## KScIrO4 (space group I4mm)
DFT-PBEsol results
volume: 12.4 Å³/atom

## TiCoBi (space group F-43m)
WC results
volume: 17.6 Å³/atom

## Ti2NbVS8 (space group Pmmm)
DFT-PBE results
net magnetic moment μ: 0.10 μB/atom

## ordered Ga0.125Al0.875N (space group Cm)
PBEsol+D3 results
CBM effective mass: 0.29 m_0

## ordered InCl0.5Br0.5 (space group Amm2)
PET-MAD-S 1.6 (machine-learned potential) results
enthalpy of formation: -0.91 eV per atom

## D023 hafnium trialuminide, +3% equibiaxial strain in (110), other strain components zero
TPSS results
electronic DOS in a window of about ±0.2 eV centered on the Fermi energy: 0.285 states/eV per atom

## cubic perovskite lanthanum aluminate, (001)-plane biaxial strain: +2.4%
r²SCAN+rVV10 results
elastic strain energy: 14.19 meV atom⁻¹
average in-plane stress (tensile positive): 8.813 GPa

## SrPbZr2O6 (space group Pmm2), 2.5 GPa
DFT-PBE results
remark: doubtful
harmonic mean of the directional hole effective masses: 1.911 m_0

## Ge4Sb3Br3 (space group P2_1/m)
PET-OMat-S (machine-learned potential) results
remark: doubtful: it includes the strain energy of another functional's geometry
enthalpy of formation: -0.10 eV per atom

## NaAgF2 (space group P4/mmm)
BLYP results
CBM effective mass: 0.47 m_0

## Ge2SiN4 (space group R3m), (11-20)-plane biaxial strain: +4.5%
GLLB-SC results
computed lowest direct bandgap: 2.707 eV

## Cr3P (space group I-4), +1.5% equibiaxial strain in (001), other strain components zero
DFT-r2SCAN results
remark: doubtful
computed band gap: 0.00 eV

## BiCu (space group P6_3/mmc)
PW91 results
volume: 21.9 Å³/atom

## Cu2TiPd (space group P4/mmm)
DFT-PBEsol results
volume: 13.5 Å³/atom

## InNaO (space group P-42m)
DFT-r2SCAN results
volume: 21.4 Å³/atom

## wurtzite aluminum nitride (space group P6_3mc), +1.6% axial strain in the [0001] direction
DFT-r2SCAN results
computed band gap: 4.93 eV
experimental value: unstrained AlN (wurtzite, P63mc): band gap = 6.2 eV (300 K, direct)

## B3N2P (space group Cm)
GFN1-xTB (tight binding) results
volume: 9.6 Å³/atom

## YNi2Si2 (space group I4/mmm), +1.5% biaxial strain in the (001) plane
DFT-PBEsol results
lattice parameter a: 3.984 Å
length of lattice vector c: 9.325 Å
ρ_calc: 5.890 g/cm^3
average nearest-neighbor distance ⟨dNN⟩: 2.444 Å
shortest bond length from Si to its first coordination sphere: 2.289 Å
longest Si–neighbour distance in the first coordination sphere: 2.408 Å
experimental value: unstrained YNi2Si2 (I4/mmm): a = 3.955, c = 9.568 Å (powder, X-ray diffraction)

## ReSTe, sheet
DFT-r2SCAN results
electronic DOS in a window of about ±0.2 eV centered on the Fermi energy: 0.855 states/eV per atom

## NbN (space group Fm-3m)
DFT-r2SCAN results
electronic DOS in a window of about ±0.2 eV centered on the Fermi energy: 0.502 states/eV per atom

## GdZnPO (space group R-3m), +1% uniaxial strain along [1-100], other dimensions held
DFT-PBEsol results
net magnetic moment μ: 1.75 μB/atom

## ThB6 (thorium hexaboride) (space group Pm-3m), (001)-plane biaxial strain: -1.6%
MACE-MPA-0 (machine-learned potential) results
remark: without LO-TO splitting
highest optical phonon frequency at Γ: 1383 cm⁻¹

## SnS2 (tin disulfide) (space group Fd-3m)
optB88-vdW results
ΔE (vs. P63mc phase): 3.63 meV atom⁻¹

## elpasolite Cs2NaBiF6
WC results
CBM effective mass: 2.88 m_0